- Pb2BiInS5 (space group Cmc21): CAM-B3LYP theoretical minimum direct energy gap 5.309 eV
- B1 Ba1 Cu1 Se3 (space group C2/m): HSE theoretical minimum direct energy gap 1.817 eV
- C3 Si2 Zr1 (space group Imm2), -3% [010] uniaxial strain: HSE theoretical minimum direct energy gap 1.260 eV, strain-induced change in total energy 7.513 meV/atom, uniaxial tensile stress (negative in compression) -6.680 GPa
- La2OTe2 (space group Ibam), on the lattice of La2OSe2: r²SCAN+D3(BJ)-ATM (remark: doubtful: the gap is so narrow that the bands may be crossed or inverted) theoretical minimum direct energy gap 0.564 eV
- CdHg2S3 (space group P3m1): r²SCAN+D3(BJ) theoretical minimum direct energy gap 0.233 eV
- ordered Cs1.5Rb0.5AuAs (space group Pm), at the lattice parameters of Cs3RbAu2Sb2: revM11 theoretical minimum direct energy gap 4.726 eV
- Cs2 K2 P2 Zn1 (space group R-3m): HSE theoretical minimum direct energy gap 1.892 eV
- Ag1 In1 Te2 (space group I-42m), biaxial ε∥ = +1%, (110) plane: evGW0@r²SCAN theoretical minimum direct energy gap 1.917 eV; vs measured: unstrained Ag1 In1 Te2 (I-42d): smallest direct gap 1.12 eV (300 K, absorption)
- Cs2P2SO5 (space group Imm2), +1% biaxial strain in the (001) plane: HSE theoretical minimum direct energy gap 5.563 eV
- B2 Ca1 O6 Si1 (space group R-3), biaxial ε∥ = +2%, (11-20) plane: HSE theoretical minimum direct energy gap 7.900 eV
- Be1 Hg1 S4 Zn2 (space group I-42m): DD-r²SCANH theoretical minimum direct energy gap 3.192 eV
- Ca3 Cd1 O4 (space group Pmmm), biaxial ε∥ = -0.5%, (001) plane: DD-r²SCANH theoretical minimum direct energy gap 5.436 eV
- Cd2SeTe (space group R3m), -1% uniaxial strain along [0001]: PBEsol+D3(BJ) (remark: doubtful: the gap is so narrow that the bands may be crossed or inverted) theoretical minimum direct energy gap 0.144 eV
- Ge1 Mg6 O8 (space group Fm-3m), biaxial ε∥ = -4.5%, (001) plane: r²SCAN0 theoretical minimum direct energy gap 7.692 eV
- Bi1 Hg1 Li1 Mg1 (space group F-43m): SCAN+rVV10 (remark: doubtful: the gap is so narrow that the bands may be crossed or inverted) theoretical minimum direct energy gap 0.016 eV
- Pb2Mg2S3Se (space group R-3m), on the lattice of Pb2Cd2S3Se: GGA-PBEsol theoretical minimum direct energy gap 0.937 eV
- Cd5 Mg2 Se7 (space group R3m): HISS theoretical minimum direct energy gap 2.234 eV
- Ga2SSe2 (space group Imm2): DD-PBE0 theoretical minimum direct energy gap 2.489 eV
- Bi1 O3 Sb1 (space group Pna21), +3% [100] uniaxial strain: HSE theoretical minimum direct energy gap 3.370 eV
- LaBrClI (space group Pm): HSE theoretical minimum direct energy gap 3.920 eV
- ordered AlAs0.8Sb0.2 (space group I-4): GGA-PBEsol theoretical minimum direct energy gap 1.639 eV
- Ga1 I4 Na1 Rb2 (space group P2/m), at 1 GPa: HSE theoretical minimum direct energy gap 3.803 eV
- S5 Se1 Sn3 (space group P3m1), biaxial ε∥ = +1.5%, (0001) plane: HSE06+D3(BJ) theoretical minimum direct energy gap 2.177 eV, strain-induced change in total energy 4.983 meV/atom, half-trace of the in-plane stress tensor (compression negative) 2.340 GPa
- B1 YN, shear strain of +2.4% between the [001] and [110] directions: HSE theoretical minimum direct energy gap 1.481 eV, strain-induced change in total energy 3.559 meV/atom, tangential stress 3.268 GPa; vs measured: unstrained YN (Fm-3m): smallest direct gap 1.45 eV (powder, optical absorption edge)